First-principles data

Formula, Symmetry, Case, Theory, Remark, Calculated band gap [eV], measured
ordered In0.2Al0.8As0.4Sb0.6, "Cm, #8", -2% [010] uniaxial strain, HSE06 hybrid DFT, -, 1.4, -
calcium nitride, "R-3c, #167", -, CAM-B3LYP, -, 4.6, "Ca3N2 (α, anti-bixbyite, Ia-3): band gap 1.55 eV"
GaB3N3As, "R3m, #160", in the AlB3N3As lattice, HSE06 hybrid DFT, -, 0.0, -
hafnium silicate, "I4_1/amd, #141", +2% (001) biaxial strain, HSE06 hybrid DFT, -, 7.0, unstrained HfSiO4 (amorphous): band gap 6.0 eV
rhombohedral sodium azide, -, -, BLYP+D3(BJ), -, 3.6, -
magnesium hexafluorotitanate, "Fm-3m, #225", -, RS-DDH+SOC, -, 9.8, -
Ga5AlP2As4, "R3, #146", +1.2% [1-100] uniaxial strain, DD-r²SCANH, -, 1.7, -
InHHfF6, P1, -, WC, -, 4.3, -
H3SBr, "R3m, #160", "+3% uniaxial deformation along [1-100], cell otherwise fixed", DD-r²SCANH, -, 6.8, -
ordered PbCdS1.5Se0.5, "R-3m, #166", -, TASK, -, 1.4, -
zinc orthotitanate, "Pbam, #55", -, HSE06 hybrid DFT, -, 3.9, "Zn2TiO4 (cubic inverse spinel, Fd-3m): optical gap 3.44 eV (direct Tauc plot, phase assigned within multiphase powder, diffuse reflectance Tauc plot)"
In2Ga3Al2Sb7, "R3m, #160", -, HISS, -, 0.7, -
ordered Na0.5Rb0.5LaTe2, "P2/m, #10", -, GW (G0W0 from PBE), -, 2.3, -
La3SnO, "Pm-3m, #221", "under biaxial strain of +1.6% in the (001) plane, other dimensions fixed", HSE06 hybrid DFT, -, 0.0, -
In2GaN3, "P-3m1, #164", -0.75% [0001] uniaxial strain, GW (G0W0 from HSE06), -, 1.6, -
3R-tungsten disulfide, -, -0.5% [11-20] uniaxial strain, r²SCAN0, -, 2.3, "unstrained WS2 (3R, R3m): optical gap 2.07 eV"
V5Pt, "Cmmm, #65", -, vdW-DF3-opt1, -, 0.0, -
Hf2Ge, "I4/mcm, #140", -1% [110] uniaxial strain, DFT (PBEsol), -, 0.0, "unstrained Hf2Ge (I4/mcm): band gap 0 eV (metallic, no gap)"
VTaNbC3, "P4mm, #99", -, HSE06 hybrid DFT, -, 0.0, -
nickel(II) telluride, "Cmcm, #63", -, r2SCAN meta-GGA, -, 0.0, -
In3Ga2N4As, R3m, -, PBEsol+D3(BJ), -, 0.0, -
ordered HfSn0.5Ge0.5O4, "Cmmm, #65", -, GW (G0W0 from r²SCAN), -, 4.0, -
TiRhCuGa, F-43m, "+2.4% biaxial strain in the (111) plane, other dimensions held", DFT (PBEsol), -, 0.0, -
ordered ZnS0.8Te0.2, "R3m, #160", -, HSE06 hybrid DFT, -, 1.2, -
Fe2GaB2, "Cmmm, #65", -, r²SCAN+SOC, -, 0.0, -
HfTiN2O, I4mm, -, SCAN+rVV10, -, 1.4, -
ZrNbWPd, "Immm, #71", -2% [010] uniaxial strain, DFT (PBEsol), -, 0.0, -
La4Te3SeS3, "C2, #5", in the Y4Te3SeS3 lattice, HSE06 hybrid DFT, -, 2.1, -
SrCuSeF, "P4/nmm, #129", in the SrCuSF lattice, r2SCAN meta-GGA, -, 2.2, "SrCuSeF (P4/nmm): band gap 2.8 eV (film, UV-vis-NIR optical transmission)"
Ti4O2PSe, P-6m2, on the lattice of Ti4C2PSe, HSE06 hybrid DFT, -, 0.0, -
TiCr3N4, "Pm-3m, #221", -, BEEF-vdW, not the ground state, 0.0, -
YScIn2N4, "R-3m, #166", -, r2SCAN meta-GGA, -, 2.4, -